hybrid DFT (HSE06) predicts that the (0 1 0) facet of Sr3Al2Si2 [Immm, orthorhombic] (11.9-Å-thick slab) has a WF of 3.34 eV.
r2SCAN+SOC predicts that LaScZn2 [P4/mmm, tetragonal] has a mean atomic volume of 22.1 Å³ per atom.
DFT (r2SCAN) gives neutral Cu_Mg (site 2 of 3) in Mg3PdCu [Cmcm, orthorhombic] (30 atoms per supercell) a DOS near E_F (about ±0.4 eV) of 0.321 states/eV per atom.
DFT (PBEsol) gives SrIr2Si2 [P4/nmm] a bulk elastic modulus of 152 GPa.
DFT (r2SCAN) gives cubic BAs [F-43m] a formation energy per atom of -0.11 eV per atom.
Experiment gives Cu2MnGeS4 (Pmn21) an ordered moment of 4.3 μB (for Mn, neutron diffraction). r2SCAN+rVV10 predicts that Cu2MnGeS4 [I-42m] has a maximum spin magnetic moment on a single atom of 4.312 Bohr magnetons.
DFT (PBEsol) gives the (1 0 0) facet of tetragonal perovskite CsSrCl3 (7.8-Å-thick slab) a surface formation energy of 0.23 J m⁻².
DFT (PBEsol) predicts that the (0 0 1) facet of pyroxene-type FeGeO3 (5.0-Å-thick slab) has an ionization energy of 4.57 eV.
hybrid DFT (HSE06) predicts that Mg_Cu in T′-La2CuO4 [I4/mmm, tetragonal] (1 in every 5 substituted) has a substitution energy of -3.65 eV.
DFT (PBEsol) predicts that the (11-20) facet of IrCo2NiGa4 [R-3m, rhombohedral] (8.2-Å-thick slab) has a DOS near E_F (about ±0.2 eV) of 0.557 states/eV per atom and a maximum spin magnetic moment on a single atom of 0.000 Bohr magnetons.
DFT (r2SCAN) gives Y8GeAs3Te3 [R-3m, rhombohedral] a unit-cell parameter a of 8.363 Å and a unit-cell parameter c of 20.98 Å.
DFT (r2SCAN) gives the (1 0 1) facet of Mg4FeRh5 [P4/mmm, tetragonal] (12.0-Å-thick slab) a mean nearest-neighbour distance of 2.594 Å, an extent of the slab's atomic coordinates along the surface normal of 11.27 Å and a minimum distance between any two atoms of 2.424 Å.
DFT (LDA) gives neutral V_Br (4-fold site) in Na3Tl2Br5 [C2/m, monoclinic] (30 atoms per supercell) a theoretical largest gap near E_F of 2.519 eV and a theoretical occupied-unoccupied gap of 0.056 eV.
TM predicts that a neutral C vacancy in Ta2W4CN5 [P3m1] (48-atom cell) has a DOS near E_F (about ±0.4 eV) of 0.332 states/eV per atom.
hybrid DFT (HSE06) gives P substituting for N (site 1 of 3) in a sheet of CuB2C8N8 (1 in 8) a theoretical largest gap near E_F of 3.597 eV, a theoretical occupied-unoccupied gap of 3.597 eV, a net spin magnetization integrated over the cell of 1 Bohr magnetons and a maximum spin magnetic moment on a single atom of 0.814 Bohr magnetons.
DFT (r2SCAN) predicts that the (11-20) surface of TaTi2SiC4 [P3m1] (4.9 Å film) has a WF of 3.94 eV.